DFT results

| compound | symmetry | functional | remark | calculated band gap E_g [eV] | measured |
|---|---|---|---|---|---|
| FeTb2Si2 | No. 12 | HSE06 hybrid DFT | 4f levels left out | 0.00 | - |
| Ag3LiBr4 | No. 121 | r2SCAN+rVV10 | - | 2.12 | - |
| PdCuO3 | No. 2 | HSE06 hybrid DFT | - | 2.38 | - |
| C4H5N3I2 | P-1 | HSE06 hybrid DFT | - | 4.58 | - |
| CuBiBaSe3 | No. 11 | HSE06 hybrid DFT | - | 1.51 | - |
| BaP8 | No. 2 | HSE06 hybrid DFT | - | 1.44 | - |
| ZrCdTlF7 | No. 63 | r2SCAN meta-GGA | - | 5.63 | - |
| HgBF4Cl | No. 12 | HSE06 hybrid DFT | - | 3.96 | - |
| Ga3PtNi4 | No. 51 | r2SCAN meta-GGA | - | 0.00 | - |
| Li5Fe3O2F10 | P1 | HSE06 hybrid DFT | - | 2.88 | - |
| silica (SiO2) | No. 20 | GW (G₀W₀@r2SCAN) | - | 9.58 | SiO2 (P3221): optical gap = 8.5 eV (the onset of absorption, not the exciton's peak, at 80 K, by optical absorption, on a single crystal) |
| Rb3Ce2SnS6 | C2/m | HSE06 hybrid DFT | - | 0.40 | - |
| Mn6Cu4Sr8O15S4 | No. 12 | HSE06 hybrid DFT | - | 0.00 | - |
| SrGa2P2 | P2/m | HSE06 hybrid DFT | - | 1.03 | - |
| Br3AsF6 | No. 2 | r2SCAN+rVV10 | - | 2.01 | - |
| Y4SiSe3 | No. 139 | HSE06 hybrid DFT | - | 0.00 | - |